Calculations on AgH4WNS4 in I-4 with PET-OMAD-S+D3(BJ) (machine-learned potential) yield a cell volume per atom of 15.0 A^3/atom.
Calculations on hexagonal Ge6 Hf1 Pt6 in P6/mmm, #191 with PBEsol yield an enthalpy of formation of -0.27 eV/atom.
With r2SCAN, we obtain for XA-type Fe2CoSi (ε_biax = +3% in the (001) plane, all other strains zero) an electronic density of states near the Fermi level (within about 0.2 eV) of 0.625 states/eV per atom, a ⟨v_F⟩ of 3.828 10⁵ m/s, a spin polarisation in the vicinity of the Fermi level of -32.12 %, a largest local magnetic moment (spin contribution) of 2.864 μ_B, an orbital magnetic moment μ_L of the most magnetic species of 0.032 μ_B and an elastic strain energy of 25.10 meV per atom.
Calculations on chalcopyrite AgGaSe2 with HSE06 yield an a-axis length of 6.020 Å, a c-axis lattice parameter of 11.06 Å, a D_calc of 5.560 g cm⁻³, an average nearest-neighbor distance of 2.484 Å, a shortest Se–neighbor distance in the first coordination shell of 2.424 Å and a longest Se–neighbour distance in the first coordination sphere of 2.663 Å. In the lab, it shows a = 5.985, c = 10.9 Å (chalcopyrite, 298 K) and a density of 5.7 g/cm³ (chalcopyrite, 298 K).
Calculations on rhombohedral Co1 Cu1 Sr1 Zn1 in R3m, #160 (constrained to the SrPdCuZn lattice) with r2SCAN yield an electronic density of states near the Fermi level (within about 0.2 eV) of 0.587 states/eV per atom, a ⟨v_F⟩ of 4.446 10⁵ m/s, a spin polarisation in the vicinity of the Fermi level of -34.07 % and a largest local magnetic moment (spin contribution) of 1.812 μ_B.
Calculations on tetragonal C1 Te2 in P42/mnm, #136 with rVV10 yield a cell volume per atom of 35.1 A^3/atom.
With r2SCAN, we obtain for hexagonal Mo1 Nb2 P5 Ta2 in P-6m2, #187 (-2.25% axial strain in the [11-20] direction) an avg. transverse strain ε_T of 0.556 %.
With PBEsol, we obtain for β-W-type Nb3In (+1.5% strain along the [110] axis, no transverse cell relaxation) an electronic density of states near the Fermi level (within about 0.2 eV) of 1.539 states/eV per atom, an elastic strain energy of 1.086 meV per atom and a uniaxial stress (+ tensile, − compressive) of 2.071 GPa.
With r2SCAN, we obtain for BaZrO3 in Pm-3m (on the lattice of BaNpO3) a Poisson's ratio ν_H in the Hill approximation of 0.176, a longitudinal wave velocity of the polycrystalline aggregate of 5.749 km s⁻¹, a v_t (polycrystal) of 3.604 km s⁻¹ and an elastic Debye temperature θ_D of 458.7 K. Experimentally, unstrained BaZrO3 (Pm-3m) has a Poisson's ratio of 0.237 (polycrystal, 96% dense, 298 K) and a Debye temperature of 544 K (from elastic constants, ultrasonic pulse echo).
With MACE-MPA-0 (machine-learned potential), we obtain for VTiSi4 in F222 (+3% biaxial strain in the (001) plane, other dimensions held) an elastic strain energy of 22.04 meV per atom and a mean in-plane stress (negative in compression) of 8.167 GPa.
With r2SCAN, we obtain for tetragonal Cu2 Sc1 Ti1 in P4/mmm, #123 a cell volume per atom of 15.7 A^3/atom.
Calculations on tetragonal Cd1 Nb2 Ti1 in P42/mmc, #131 with HISS yield a cell volume per atom of 17.9 A^3/atom.
With WC, we obtain for tetragonal Ni1 Se4 Y5 in I4/m, #87 a computed band gap E_g of 0.00 eV.
Calculations on tetragonal Nb5 V2 in I4/mmm, #139 (-3.6% (001) biaxial strain) with r2SCAN yield a computed band gap E_g of 0.00 eV.
With r2SCAN, we obtain for monoclinic Al2 Ga4 N5 P1 in Cm, #8 a computed minimum direct energy gap of 0.428 eV.
Calculations on Sr5Se2S2Te in Immm with PET-OMat-S (machine-learned potential) yield an enthalpy of formation of -2.00 eV/atom.
With PBEsol, we obtain for tetragonal Bi1 Er1 Zr1 in P4/nmm, #129 (under 3 GPa pressure) (remark: doubtful: the cells may be in different spin or electronic states, so their differences needn't come from the stated change) a net magnetic moment μ of 0.80 μ_B/atom.
Calculations on SnSe in F-43m with PBEsol yield a structural energy difference relative to the I4/mmm form of 277.8 meV per atom.
With WC, we obtain for tetragonal Ba2 O1 Sr1 Tl1 in P4/mmm, #123 an electronic density of states near the Fermi level (within about 0.2 eV) of 0.688 states/eV per atom.
With PBEsol+SOC, we obtain for tetragonal Fe1 Mn1 Nb1 Sc1 in P42/mmc, #131 (+4.5% (001) biaxial strain) a net magnetic moment μ of 0.16 μ_B/atom.
Calculations on orthorhombic Ba1 Cl1 N1 Pb1 in Pmm2, #25 with BEEF-vdW yield an electronic density of states near the Fermi level (within about 0.2 eV) of 0.291 states/eV per atom and a ⟨v_F⟩ of 3.330 10⁵ m/s.
With r²SCAN+SOC, we obtain for tetragonal Gd1 Ni1 Pb2 in P4/nmm, #129 a net magnetic moment μ of 1.79 μ_B/atom.
With G0W0+BSE, we obtain for orthorhombic C4H11NO2S in Pmn21, #31 an E_B of the lowest-lying direct exciton of 1.734 eV, an excitation energy of the lowest-lying bright excitonic state of 7.921 eV and a n at 589 nm including e–h interaction of 1.577.
Calculations on tetragonal Al8 Fe4 La1 in I4/mmm, #139 (-0.75% (001) biaxial strain) with PBEsol+DMFT yield a largest persistent d-electron local moment in the paramagnet of 1.044 μ_B, a max. d-shell μ_inst of 1.950 μ_B and a ratio of the quasiparticle effective mass to the band mass of 2.665.
Calculations on monoclinic Ag4 Au2 Ni1 Pt1 in Pm, #6 (-1.5% (001) biaxial strain) with r2SCAN yield an a-axis length of 4.790 Å, a b lattice parameter of 2.815 Å, a c-axis lattice parameter of 9.617 Å, a D_calc of 14.05 g cm⁻³, an average nearest-neighbor distance of 2.761 Å and a shortest Au–neighbor distance in the first coordination shell of 2.746 Å.
Calculations on triclinic C12H10N2Te2 in P1, #1 (under 1.5 GPa pressure) with PET-OMAD-S+D3(BJ) (machine-learned potential) yield a lowest zone-center optical phonon frequency (negative if imaginary) of 58.23 1/cm.
Calculations on orthorhombic Al1 B4 Mn3 in Pmmm, #47 with PET-OMat-S (machine-learned potential) yield an enthalpy of formation of -0.41 eV/atom.
Calculations on FeAu5 in C2/m with EAM (force field) yield an arithmetic mean of the Voigt and Reuss shear moduli of 37.16 GPa, a VRH Young's modulus of 104.0 GPa, a Poisson's ratio ν_H in the Hill approximation of 0.400, a longitudinal wave velocity of the polycrystalline aggregate of 3.512 km s⁻¹, a v_t (polycrystal) of 1.436 km s⁻¹ and an elastic Debye temperature θ_D of 192.1 K.
Calculations on rhombohedral Cr3 Sb2 V3 in R32, #155 with RPA@r²SCAN yield an enthalpy of formation of -0.13 eV/atom.
Calculations on monoclinic Hf1 Se8 V2 Zr1 in P2/m, #10 (under 1 GPa pressure) with HSE06+D3(BJ) yield a net magnetic moment μ of 0.17 μ_B/atom.
With MS-PBEl, we obtain for tetragonal In2 Zr1 in I41/amd, #141 an electronic density of states near the Fermi level (within about 0.4 eV) of 0.384 states/eV per atom.
Calculations on KVSe2 in P63/mmc (on the lattice of KNbSe2) with GW (G₀W₀@PBEsol) yield a computed minimum direct energy gap of 0.753 eV.